Crystal & Space group & Case & measured & Functional & Result \\
\hline
w-AlN & - & at the lattice parameters of WN & - & PET-MAD-S 1.6 (machine-learned potential) & lowest optical phonon at the zone centre (negative if imaginary) 131.0 cm⁻¹ \\
InAsN2 & P-4m2 & - & - & PBEsol & volume 14 Å³/atom \\
In6GaTe6Se & R3m & +2% biaxial strain in the (0001) plane, other dimensions held & - & PBE & density of states within about 0.4 eV of the Fermi level 0.416 states/eV per atom \\
Fe2CoNi & I4/mmm & - & - & PBE & net moment 1.8 μB/atom \\
KHg2 & Imma & uniaxial strain ∥ [100]: -2.4% & unstrained KHg2 (Imma): volume = 30.55 Å³/atom (diffraction) & PBE & volume 34 Å³/atom \\
Na3SbSeS3 & R3m & -1.5% biaxial strain in the (0001) plane & - & r²SCAN & mean electron mass 0.87 m_e \\
BiIn2SbTe6 & - & sheet, +1% uniaxial strain along a shortest lattice vector & - & HSEsol & calculated smallest direct gap 0.328 eV \\
HfZr4C2P3 & R-3m & - & - & PBEsol & density of states within about 0.2 eV of the Fermi level 0.350 states/eV per atom \\
Ba2HfVO6 & P4/mmm & - & - & HSEsol & largest spin moment on one atom 0.975 μB \\
ZnGeN2 & P3m1 & - & - & PBE & energy relative to the Ima2 structure -232.4 meV/atom \\
paraelectric LiTaO3 & - & under 8 GPa pressure & LiTaO3 (R3c) at ambient pressure: smallest direct gap = 4.9 eV (298 K) & HSE06@PBE & calculated smallest direct gap 5.329 eV \\
Mn3Ta4O13 & Cm & - & - & PBE+U & energy of formation -2.8 eV/atom \\